DFT results

Calculations on BGaAlP3 (space group P3m1) with M06-2X yield a calculated smallest valence-to-conduction band gap at the same k-point of 4.107 eV.
With LDA, we obtain for SrBrI (space group C2/m) a calculated smallest valence-to-conduction band gap at the same k-point of 3.694 eV. Experiment gives SrBrI (Pnma) an optical gap of 5.7 eV (78 K).